Calculated properties

At the DFT-PBEsol level, InGaPSb (space group R3m) (-1.5% biaxial strain in the (0001) plane) (remark: without LO-TO splitting) shows a highest-frequency Γ mode without LO–TO splitting of 334 cm^-1. According to DFT (LDA), Sc3BSn (space group Pm-3m) (+1% uniaxial strain along [111]) (remark: without LO-TO splitting) has a highest-frequency Γ mode without LO–TO splitting of 481 cm^-1. At the PET-OMAD-S (machine-learned potential) level, intermetallic In2Ga3AuBi6 (space group P3m1) (remark: without LO-TO splitting) shows a highest-frequency Γ mode without LO–TO splitting of 172 cm^-1. At the PBE+D3(BJ) level, CaBr2 (space group P-3m1) (remark: without LO-TO splitting) shows a highest-frequency Γ mode without LO–TO splitting of 220 cm^-1. According to DFT-PBEsol, MgCdTe2 (magnesium cadmium telluride) (space group P4/mmm) (-0.5% uniaxial strain along [001]) (remark: without LO-TO splitting) has a highest-frequency Γ mode without LO–TO splitting of 170 cm^-1. According to Stillinger-Weber (force field), zinc-blende ZnS (space group F-43m) (-3.6% biaxial strain in the (001) plane, other dimensions held) (remark: without LO-TO splitting) has a highest-frequency Γ mode without LO–TO splitting of 505 cm^-1. When unstrained ZnS (F-43m) is measured, the highest zone-centre phonon is 277 cm⁻¹ (Raman scattering at room temperature). At the MACE-MPA-0 (machine-learned potential) level, CrCuSeTe (space group P3m1) (remark: without LO-TO splitting) shows a highest-frequency Γ mode without LO–TO splitting of 187 cm^-1. According to DFT-r2SCAN, InAlO3 (indium aluminum oxide) (space group P6_3/mmc) (+2% biaxial strain in the (10-10) plane) (remark: without LO-TO splitting) has a highest-frequency Γ mode without LO–TO splitting of 739 cm^-1. According to PET-OMAD-S (machine-learned potential), Co2SSb2O (space group Pm) (remark: without LO-TO splitting) has a highest-frequency Γ mode without LO–TO splitting of 401 cm^-1. At the PET-OMat-S (machine-learned potential) level, TiSiC2 (space group P6_3mc) (remark: without LO-TO splitting) shows a highest-frequency Γ mode without LO–TO splitting of 766 cm^-1. According to DFT-PBE, LiZnP (space group F-43m) (+1% uniaxial strain along [001]) (remark: without LO-TO splitting) has a highest-frequency Γ mode without LO–TO splitting of 356 cm^-1. Experimentally, unstrained LiZnP (F-43m) has a highest zone-centre phonon of 363 cm⁻¹ (Raman scattering). At the PET-OMAD-S (machine-learned potential) level, intermetallic W3Ta (space group P2/m) (remark: without LO-TO splitting) shows a highest-frequency Γ mode without LO–TO splitting of 206 cm^-1. According to PET-OMat-S (machine-learned potential), intermetallic NiCuAl3 (space group P3m1) (remark: without LO-TO splitting) has a highest-frequency Γ mode without LO–TO splitting of 372 cm^-1. According to MACE-MPA-0 (machine-learned potential), intermetallic W2IrCo5 (space group Amm2) (remark: without LO-TO splitting) has a highest-frequency Γ mode without LO–TO splitting of 264 cm^-1. At the MEAM (force field) level, B2 CoFe (space group Pm-3m) (+1% biaxial strain in the (001) plane) (remark: without LO-TO splitting) shows a highest-frequency Γ mode without LO–TO splitting of 285 cm^-1. At the PET-OMat-S (machine-learned potential) level, GaAlPSb (space group R3m) (+1.5% biaxial strain in the (10-10) plane) (remark: without LO-TO splitting) shows a highest-frequency Γ mode without LO–TO splitting of 361 cm^-1. At the Stillinger-Weber (force field) level, a nanosheet of WMoSe4 (tungsten molybdenum selenide) (remark: without LO-TO splitting) shows a highest-frequency Γ mode without LO–TO splitting of 392 cm^-1. According to MACE-MPA-0 (machine-learned potential), VIrSi2 (vanadium iridium silicide) (space group Pmc2_1) (remark: without LO-TO splitting) has a highest-frequency Γ mode without LO–TO splitting of 414 cm^-1. According to DFT-PBE, rutile titanium dioxide (space group P4_2/mnm) (remark: without LO-TO splitting) has a highest-frequency Γ mode without LO–TO splitting of 770 cm^-1. Measurements on it find a highest zone-centre phonon of 826 cm⁻¹ (rutile, B2g, highest Raman-active mode). At the MACE-MPA-0 (machine-learned potential) level, Ga3InN4 (gallium indium nitride) (space group I4/mmm) (remark: without LO-TO splitting) shows a highest-frequency Γ mode without LO–TO splitting of 568 cm^-1. According to SevenNet-0+D3(BJ) (machine-learned potential), LuAP (space group R3c) (on the lattice of InAlO3) (remark: without LO-TO splitting) has a highest-frequency Γ mode without LO–TO splitting of 729 cm^-1. According to DFT (LDA), SnHgS2 (tin mercury sulfide) (space group R-3m) (remark: without LO-TO splitting) has a highest-frequency Γ mode without LO–TO splitting of 215 cm^-1. At the DFT-PBE level, Al3BP4 (space group P-43m) (remark: without LO-TO splitting) shows a highest-frequency Γ mode without LO–TO splitting of 563 cm^-1. At the PET-OMAD-S+D3(BJ) (machine-learned potential) level, Sb2Te3 (space group R-3m) (-0.75% uniaxial strain along [11-20]) (remark: without LO-TO splitting) shows a highest-frequency Γ mode without LO–TO splitting of 164 cm^-1. Measurements on unstrained Sb2Te3 (rhombohedral, R-3m) find a highest zone-centre phonon of 165 cm⁻¹ (Raman spectroscopy).